At the r2SCAN level, wurtzite BP (-2.4% uniaxial strain along [0001]) (remark: without LO-TO splitting) shows a highest Γ-point phonon frequency of 844 1/cm. When unstrained BP (zinc blende, F-43m) is measured, the highest zone-centre phonon is 794 cm⁻¹ (300 K, Raman scattering).